First-principles data

When BiCa2CsO5 in Immm is calculated with DFT-PBEsol, the static k value is 21.8.
We ran DFT-PBEsol on KP3O8 in C2/m and found that its static k value is 7.2.
When Li6WO6 in R-3 (on the lattice of Li6UO6) is calculated with DFT-PBEsol, the static k value is 12.0.
When LiBGeO4 in I-4 (+1% biaxial strain in the (110) plane) is calculated with DFT-PBEsol, the static k value is 6.6. In experiments on unstrained LiBGeO4 (I-4), the static permittivity is 6.28 (polycrystal, 97% dense, Hakki-Coleman microwave resonator).
We ran DFT (r2SCAN) on Bi2UO6 in P-3m1 (+3% (0001) biaxial strain, out-of-plane dimension fixed) and found that its static k value is 87.5.
When InScO3 in R-3 is calculated with DFT-PBEsol, the static k value is 13.5.
We ran DFT-PBEsol on CsScSSe in R3m and found that its static k value is 15.8.
When ordered Cd0.75Zn0.25Se in P-43m is calculated with DFT-PBEsol (remark: doubtful), the static k value is 12.0.
When Li6UO6 in R-3m (+3% biaxial strain in the (0001) plane) is calculated with r²SCAN+D4, the static k value is 7.0.
When AlGa2In3P6 in Pm is calculated with DFT-PBEsol (remark: doubtful), the static k value is 13.2.
We ran DFT-PBEsol on MgCa2S3 in P-3m1 and found that its static k value is 12.8.
When VScMg2O6 in R3 is calculated with DFT-PBEsol, the static k value is 19.5.
When AgK5O2Te in P4/mmm is calculated with DFT-PBEsol, the static k value is 7.4.
We ran DFT-PBEsol on ordered Hf0.75Zr0.25O2 in I-42m (+1% (001) biaxial strain) and found that its static k value is 137.2.
We ran DFT-PBEsol on beta-Li3PO4 in Pmn21 (-1% [100] uniaxial strain) and found that its static k value is 5.5.
When Ca2Sb2O7 in P21 is calculated with DFT (r2SCAN) (remark: doubtful), the static k value is 16.9.